DFT results

At the DFT-r2SCAN level, TbPO4 (I41/amd) (remark: 4f levels left out) shows a theoretical direct gap Eg^dir of 6.83 eV.

At the HISS level, BiSeI (bismuth selenoiodide) (#62) (using the r2SCAN-rVV10 relaxed structure) shows a theoretical direct gap Eg^dir of 2.45 eV. When BiSeI (Pnma) is measured, the smallest direct gap is 1.39 eV (film, room-temperature photoluminescence peak).